Simulation summary

Task: estimate the PET-MAD-S 1.6 (machine-learned potential) result for BaTeS3 (space group Pnma, No. 62).
Answer: volume 28.7 Å³/atom

Q: What does r2SCAN+D3(BJ)-ATM give for a neutral Cu vacancy (6-fold site) in ScCu9Al2 (space group C2/m, No. 12) (36-site supercell)?
A: The density of states within about 0.4 eV of the Fermi level is 0.422 states/eV per atom.

Task: estimate the SevenNet-l3i5+D3(BJ) (machine-learned potential) result for AcSbOSe2 (space group P4/nmm, No. 129).
Answer: volume 23.4 Å³/atom

Q: What does DFT-r2SCAN give for a neutral Co vacancy in Hf3Co (space group Cmcm) (24-atom cell)?
A: The mean outward shift of the defect site's first shell of neighbours is -0.039 Å and the largest shift of a host atom is 0.071 Å.

Task: estimate the DFT (LDA) result for a neutral La-on-Tl antisite (site 1 of 2) in LaYTl2S4 (space group P2/m) (32-atom cell) (remark: doubtful: the moment doesn't fit the electron count, so bands are partly filled on this k-mesh).
Answer: calculated widest gap near the Fermi level 1.127 eV and calculated gap between filled and empty levels 0.000 eV

Q: What does r2SCAN+D3(BJ) give for Nb on the Ge site in ilmenite-type zinc metagermanate (25% Nb-doped)?
A: The net spin moment of the cell is 0.952 μB and the largest spin moment on one atom is 0.492 μB.

Q: What does DFT-PBEsol give for AuIn2 (space group I4/mcm, No. 140)?
A: The volume is 21.6 Å³/atom.
In experiments on AuIn2 (Fm-3m), the volume is 22.91 Å³/atom (diffraction).

Q: What does DFT-HSE06 give for Ir3RhSi4 (space group Pm)?
A: The density of states within about 0.4 eV of the Fermi level is 0.272 states/eV per atom.